## orthorhombic Tb3Fe2Si3 [Cmcm, no. 63]
r2SCAN meta-GGA results
mass per unit volume: 7.35 g cm⁻³
ΔE vs. competing phases: 44 meV atom⁻¹
electronic DOS g(EF): 0.60 per eV per atom

## tetragonal Cs3SI [P4/nmm, no. 129]
r2SCAN meta-GGA results
formation energy per atom: -1.39 eV per atom

## triclinic Cu(OH)Br [P-1, no. 2]
r2SCAN+rVV10 results
magnetic moment: 0.00 μB/atom

## BeMnAl2O6 [Pna21]
HSE06 hybrid DFT results
HSE06 Young's modulus: 385 GPa
shear modulus (HSE06): 156 GPa
HSE06 bulk modulus: 238 GPa
specific modulus: 91.3 GPa cm³/g

## orthorhombic Ca5LaCo6N6 [C222, no. 21]
r2SCAN meta-GGA results
magnetic moment: 0.00 μB/atom

## tetragonal WAl2As4 [I-4, no. 82]
r2SCAN+rVV10 results
magnetic moment: 0.00 μB/atom

## trigonal Ni12Al11Si(2-1-13) [P3, no. 143], nonmagnetic calculation
r2SCAN meta-GGA results
surface energy σ: 2.13 J/m²

## orthorhombic MoMn2Co3B3(001) [Pmma, no. 51]
r2SCAN meta-GGA results
surface energy σ: 2.85 J/m²

## monoclinic IrSb2O5 [Pc, no. 7]
r2SCAN+rVV10 results
mass per unit volume: 8.62 g cm⁻³
ΔE vs. competing phases: 94 meV atom⁻¹
energy of cohesion: 4.70 eV per atom
electronic DOS g(EF): 0.21 per eV per atom

## orthorhombic NiMnRuO4 [Imma, no. 74]
r2SCAN+U results
K0: 168 GPa

## tetragonal Cu2Se (copper(I) selenide) [P42_12, no. 90]
r2SCAN+rVV10 results
formation energy per atom: -0.09 eV per atom
measured: Cu2Se (P21/c): formation enthalpy -65.7 kJ/mol (powder, 298.15 K, EMF)

## K4CdO3 [Imm2]
GW (G₀W₀@HSE06) results
calculated bandgap: 3.57 eV

## hexagonal CrSi3 [P6_222, no. 180]
r2SCAN meta-GGA results
mass per unit volume: 4.36 g cm⁻³
ΔE vs. competing phases: 134 meV atom⁻¹
energy of cohesion: 4.44 eV per atom

## monoclinic InSiPS2 [P2_1/m, no. 11]
r2SCAN+rVV10 results
formation energy per atom: -0.41 eV per atom

## La4Zn5P [P2/m]
r2SCAN meta-GGA results
formation energy per atom: -0.63 eV per atom

## monoclinic HfZrSn2O6 [Pc, no. 7]
r2SCAN+rVV10 results
calculated smallest direct gap: 2.31 eV

## trigonal ZrSi2N4 [P-3m1, no. 164]
r2SCAN meta-GGA results
V/N: 11.3 A^3/atom

## rhombohedral CuCo2O3 [R3m, no. 160]
r2SCAN+U results
site magnetic moment (max.): 2.34 μ_B
magnetisation μ0M: 0.00 T
ferromagnetic stabilization energy relative to the lowest competing magnetic order: -102 meV per magnetic atom

## monoclinic ScPtGe3As9 [Pm, no. 6]
r2SCAN+rVV10 results
formation energy per atom: -0.27 eV per atom

## Ti3NbC4 [Cmmm]
r2SCAN meta-GGA results
magnetic moment: 0.00 μB/atom

## trigonal BiB4N4 [P-3, no. 147]
vdW-DF3-opt2 results
mass per unit volume: 4.68 g cm⁻³
ΔE vs. competing phases: 21 meV atom⁻¹
electronic DOS g(EF): 0.02 per eV per atom

## orthorhombic ZnPt3O4(010) [Cmmm, no. 65]
r2SCAN meta-GGA results
work function φ: 4.89 eV

## triclinic Fe2SBr2 [P-1, no. 2]
r2SCAN+rVV10 results
magnetic moment: 0.00 μB/atom

## trigonal Ta2MnIr3GaGe2 [P3m1, no. 156]
r2SCAN meta-GGA results
V/N: 17.6 A^3/atom

## orthorhombic MnScTiO5 [Cmc2_1, no. 36]
r2SCAN+U results
mass per unit volume: 3.92 g cm⁻³
ΔE vs. competing phases: 39 meV atom⁻¹

## tetragonal Np2Pt2Bi [P4/mbm, no. 127]
r2SCAN meta-GGA results
V/N: 23.8 A^3/atom

## triclinic InBS3 [P-1, no. 2]
r2SCAN meta-GGA results
formation energy per atom: -0.59 eV per atom

## triclinic MoPO4 [P-1, no. 2]
r2SCAN+U results
modulus of elasticity in shear: 55 GPa
Young's modulus E: 142 GPa

## tetragonal Li15Mn4O(PO4)3P4 [P-42m, no. 111]
HSE06 hybrid DFT results
magnetic moment: 0.00 μB/atom

## orthorhombic SrTcO3 [Cmc2_1, no. 36]
HSE06 hybrid DFT results
site magnetic moment (max.): 1.60 μ_B
magnetisation μ0M: 0.00 T
measured: SrTcO3 (perovskite, Pnma): ordered moment 1.9 μB (powder, for Tc, earlier experiment)

## Fe8Ge [I4/mmm]
r2SCAN meta-GGA results
formation energy per atom: 0.04 eV per atom

## orthorhombic BaInNb2N5 [Pnma, no. 62]
r2SCAN+rVV10 results
V/N: 16.0 A^3/atom